Computed values

Sn2GeSe6 (space group P-31m), biaxially strained by +1.2% in the (0001) plane
functional: r2SCAN+D3(BJ)
E(ε) − E(0): 3.058 meV atom⁻¹
mean in-plane stress σ_∥ (positive = tensile): 1.627 GPa

Ca4RuMnO8 (space group P4/mmm)
functional: DFT-r2SCAN
largest atomic spin magnetic moment: 3.010 μ_B

TiCo2Mn (space group Fm-3m)
functional: vdW-DF-cx
N(E) within ~0.2 eV of E_F: 0.489 states/eV per atom
⟨v_F⟩: 2.795 10⁵ m/s
near-E_F spin polarization: 48.10 %
largest atomic spin magnetic moment: 2.886 μ_B

InCu2Sb (space group P4/mmm)
functional: DFT-PBE
V/N: 18.9 Å^3/atom

rubidium niobate (RbNbO3) (space group P4mm), cell parameters taken from KNbO3
functional: GW (G0W0@PBE)
computed smallest direct gap: 3.406 eV

Ni2Hf2GeSi (space group Pmn21)
functional: DFT-r2SCAN
remark: doubtful: the average over energy may be far from the value at the Fermi level itself, and can even change the other way
N(E) within ~0.4 eV of E_F: 0.332 states/eV per atom

cubic silicon nitride, biaxially strained by +0.8% in the (110) plane
functional: r2SCAN+D3(BJ)
computed band gap: 3.84 eV
measured: unstrained Si3N4 (cubic spinel, Fd-3m): band gap 4.8 eV (powder, soft X-ray absorption and emission spectroscopy)

PtCoRuSi6 (space group Imm2), biaxially strained by +1.5% in the (100) plane
functional: DFT-PBE
V/N: 14.8 Å^3/atom

CrAgSSe (space group R3m), +1.5% strain along the [0001] axis, no transverse cell relaxation
functional: DFT (LDA)
largest atomic spin magnetic moment: 3.192 μ_B

L10 ZnNi
functional: DFT-PBE
lattice parameter a: 2.715 Å
lattice constant c: 3.283 Å
theoretical density: 8.515 g/cm3
average nearest-neighbour interatomic distance: 2.526 Å
shortest center-to-vertex distance in the Zn coordination polyhedron: 2.526 Å
d_max from Zn to its first coordination shell: 2.715 Å
measured: a = 3.87 Å (L1_0, face-centred tetragonal cell)

aluminum nitride (AlN) (space group Fm-3m)
functional: DFT-PBE
computed smallest direct gap: 5.678 eV
measured: AlN (F-43m): smallest direct gap 5.93 eV (film, spectroscopic ellipsometry)

CdMg3F8 (space group Pm-3m)
functional: DFT-PBE
theoretical density: 4.141 g/cm3
average nearest-neighbour interatomic distance: 2.206 Å
lattice parameter a: 5.133 Å
mean bond length between the Mg site and its 8 nearest neighbours: 2.197 Å